First-principles data

PBE0 run on BiTeCl (P63mc), on the r2SCAN+rVV10 structure finished: calculated minimum vertical gap between the valence and conduction bands = 2.45 eV [experiment: band gap 0.77 eV (an absorption edge that doping may raise slightly, at 5 K, by infrared transmission, on thin flakes)]
PBE0 run on CsHoZnTe3 (cesium holmium zinc telluride) (Cmcm, no. 63) (remark: 4f levels left out) finished: calculated minimum vertical gap between the valence and conduction bands = 2.80 eV [experiment: band gap 2.12 eV (approximate value)]
revPBE run on green phase BaTm2CuO5 (remark: 4f levels left out) finished: calculated minimum vertical gap between the valence and conduction bands = 0.86 eV
B3LYP run on calcium tetraborate (CaB4O7) (P21/c, no. 14) finished: calculated minimum vertical gap between the valence and conduction bands = 7.64 eV